Calculated properties

half-Heusler NbIrGe | HSE06 | formation energy: -0.82 eV/atom
Ti$_3$AsN (P6$_3$/mmc) | HSE06 | theoretical band gap: 0.00 eV
titanium tin nitride Ti$_2$SnN (R$\bar{3}$m), in the unit cell of Ti$_2$GeN | r2SCAN (remark: without LO-TO splitting) | highest zone-center phonon: 659 cm-1
hexagonal V$_2$N | HSE06 | density of states within about 0.2 eV of the Fermi level: 0.339 states/eV per atom
calcium magnesium vanadium oxide Ca$_2$MgVO$_4$ (Cmmm) | r²SCAN-L (remark: not the ground state) | largest spin moment on one atom: 2.587 μB
stannite Cu$_2$CdSiTe$_4$ (I$\bar{4}$2m) | r2SCAN (remark: without LO-TO splitting) | highest zone-center phonon: 350 cm-1
Al$_2$AsPSe$_6$Te$_2$ (P1), in the unit cell of Ga$_2$AsPSe$_6$Te$_2$ | vdW-DF-cx | theoretical band gap: 0.56 eV
SrTeO$_4$ (R$\bar{3}$m) | r2SCAN | density: 6.085 g/cm³ | mean distance to the nearest neighbour: 2.092 Å | lattice constant a: 3.798 Å | lattice constant c: 18.30 Å | mean distance from the Te site to its 2 nearest neighbours: 1.883 Å
zirconium nickel silicide ZrNi$_2$Si$_2$ (I4/mmm), biaxially strained by -1.2% in the (001) plane | PBEsol | volume: 13.3 Å³/atom [experimental value: unstrained ZrNi2Si2 (I4/mmm): volume = 13.61 Å³/atom (diffraction)]
indium gallium zinc oxide InGaZnO$_4$ (R3m), biaxially strained by -1% in the (0001) plane | HSE06 | theoretical smallest direct gap: 2.968 eV [experimental value: unstrained InGaZnO4 (R-3m): band gap = 3.5 eV (single crystal)]
platinum selenide PtSe (R3m) | LDA (remark: doubtful) | density of states within about 0.2 eV of the Fermi level: 0.481 states/eV per atom
BaPbSO$_6$ (P312) | LDA | formation energy: -1.68 eV/atom
hexagonal diamond Sn | PBEsol | volume: 34.9 Å³/atom [experimental value: Sn (I41/amd): volume = 27.05 Å³/atom (diffraction)]
HfZrPtSe$_3$STe$_2$ (Cm) | PET-OMat-S+D3(BJ) (machine-learned potential) (remark: doubtful: the cell and its end members may not have kept one structure) | energy of mixing from Hf2PtSe3STe2 and Zr2PtSe3STe2 in the Cm structure: -2.593 meV/atom
francium sodium mercury sulfide FrNaHgS$_2$ (I$\bar{4}$m2) | PBEsol (remark: without LO-TO splitting) | highest zone-center phonon: 275 cm-1
RbK3Na2Sb2 (P3m1) | MACE-MPA-0 (machine-learned potential) (remark: without LO-TO splitting) | highest zone-center phonon: 145 cm-1
intermetallic Ta$_3$In (P4/mmm), ε_[001] = +2.4%, uniaxial | PET-OMAD-S (machine-learned potential) | volume: 18.5 Å³/atom
Mg$_2$SbAsO$_6$ (Cmcm) | MACE-MPA-0 (machine-learned potential) | volume: 13.5 Å³/atom
ReIr5 (Cmmm), +3% biaxial strain in the (001) plane, other dimensions held | r2SCAN | mean distance to the nearest neighbour: 2.718 Å | shortest distance from Ir to its first shell of neighbours: 2.696 Å | longest distance from Ir to its first shell of neighbours: 2.937 Å
silver zinc gallium selenide AgZnGaSe$_3$ (Cm) | MACE-MPA-0 (machine-learned potential) | bulk modulus: 50 GPa
Sn$_3$S$_2$Se$_2$Te$_2$ (P3m1), in the unit cell of Pt$_3$S$_2$Se$_2$Te$_2$ | HSE06+D3(BJ) (remark: doubtful: it relaxed to a cell whose proportions differ from the given one's by over 8%) | density of states within about 0.2 eV of the Fermi level: 0.216 states/eV per atom
intermetallic Zr$_2$Ni$_2$Sn (Cmmm) | LDA | volume: 16.6 Å³/atom [experimental value: Zr2Ni2Sn (P4/mbm): volume = 17.05 Å³/atom (diffraction)]
SrCaF4 (R-3m) | HSE06 | theoretical smallest direct gap: 9.216 eV
Mg2GaBiO6 (R3), -1.5% biaxial strain in the (10-10) plane | HSE06 | theoretical smallest direct gap: 3.082 eV | energy relative to the unstrained cell: 4.965 meV/atom | mean in-plane stress, positive in tension: -4.748 GPa